Computed values

vdW-DF run on Ni2LaC4 (I41/amd, No. 141), on the lattice of LaNi2O4 finished: density of states within about 0.4 eV of the Fermi level = 0.251 states/eV per atom
vdW-DF3-opt2 run on Zr2I5F (Amm2, No. 38) finished: density of states within about 0.2 eV of the Fermi level = 0.217 states/eV per atom
DFT (r2SCAN) run on AlW3 (Immm) finished: density of states within about 0.2 eV of the Fermi level = 0.612 states/eV per atom, mean Fermi velocity = 4.257 10⁵ m/s
HISS run on V3TaTi2C4 (P-3m1, No. 164), at 16 GPa (remark: doubtful: the cell isn't fully relaxed) finished: volume = 10.6 Å³/atom
DFT (LDA) run on Ag14RuCo (Cmmm, No. 65) finished: density of states within about 0.4 eV of the Fermi level = 0.671 states/eV per atom, spin polarisation near the Fermi level = -36.85 %, largest spin moment on one atom = 1.656 μB
DFT (r2SCAN) run on Ti4N3 (I4/mmm), at 5 GPa finished: reflectance at 589 nm = 56.27 %, refractive index at 589 nm = 2.539, extinction coefficient at 589 nm = 3.271, refractive index at 193 nm = 2.035, extinction coefficient at 193 nm = 1.712
DFT-PBEsol run on CoTi2 (I4/mmm, No. 139), +1.2% uniaxial strain along [110] finished: lattice constant a = 2.965 Å, lattice constant c = 9.416 Å, density = 6.204 g/cm³, mean distance to the nearest neighbour = 2.545 Å, shortest distance from Ti to its first shell of neighbours = 2.545 Å, longest distance from Ti to its first shell of neighbours = 3.242 Å
DFT-PBEsol run on InTi2Hf2 (Pmmm, No. 47), -2% biaxial strain in the (001) plane finished: computed band gap = 0.00 eV
PET-MAD-S 1.6 (machine-learned potential) run on ordered CdS0.75Te0.25 (Cmmm, No. 65) finished: bulk modulus = 70 GPa
DFT (r2SCAN) run on Ba3Ge4 (Immm, No. 71), at 1.5 GPa finished: volume = 29.5 Å³/atom; vs expt.: Ba3Ge4 (Cmmm) at ambient pressure: volume 31.12 Å³/atom (diffraction)
BEEF-vdW run on Cu3CdBe3S7 (R3m, No. 160) (remark: doubtful: it includes the strain energy of another functional's geometry) finished: formation energy = -0.57 eV/atom
PBEsol+DMFT run on TiPrGe (P4/nmm, No. 129), +0.8% biaxial strain in the (100) plane finished: largest lasting moment of a d shell in the paramagnet = 0.348 μB, largest instantaneous moment of a d shell = 1.653 μB, mass enhancement of the quasiparticles = 1.208